DFT results

Within PET-OMat-S (machine-learned potential), tetragonal YHoN₂ in P4/mmm is found to have a cell volume per atom of 14.6 Å³ per atom.
Within PET-OMat-S (machine-learned potential), Co2PtCu in Pmmm is found to have a cell volume per atom of 12.5 Å³ per atom.
As measured, MgSiP2 (I-42d) has a volume of 20.65 Å³/atom (diffraction). MgSiP2 in Pna21 was studied in PET-OMAD-S (machine-learned potential), where its cell volume per atom equals 20.9 Å³ per atom.
Experiment gives WN (P-6m2) a volume of 10.23 Å³/atom (diffraction). delta-tungsten mononitride was studied in MACE-MPA-0 (machine-learned potential), where its cell volume per atom equals 9.8 Å³ per atom.
Cd2SeTe in P3m1 was studied in DFT-PBEsol, where its cell volume per atom equals 31.2 Å³ per atom.
When LaB6 (Pm-3m) is measured, the volume is 10.26 Å³/atom (diffraction). cubic lanthanum hexaboride in Pm3̄m was studied in DFT-PBEsol, where its cell volume per atom equals 10.1 Å³ per atom.
In the lab, Zn (P63/mmc) shows a volume of 15.21 Å³/atom (diffraction). Within DFT-PBE, Zn in Fm-3m is found to have a cell volume per atom of 15.2 Å³ per atom.
Within DFT-PBE, tetragonal CdHg₄Se₅ in I4̄m2 is found to have a cell volume per atom of 30.6 Å³ per atom.
Within PBE+D3(BJ), monoclinic InAl₄GaN₆ in Cm is found to have a cell volume per atom of 11.4 Å³ per atom.
monoclinic NiZnAl₂ in P2₁/m was studied in MACE-MPA-0 (machine-learned potential), where its cell volume per atom equals 14.1 Å³ per atom.
orthorhombic HfZr₃Al₁₂ in Amm2 was studied in DFT-PBEsol (remark: doubtful: it relaxed to a cell whose proportions differ from the given one's by over 8%), where its cell volume per atom equals 17.0 Å³ per atom.
Within MACE-MPA-0 (machine-learned potential), monoclinic FeCo₂Ni₅ in Pm is found to have a cell volume per atom of 11.1 Å³ per atom.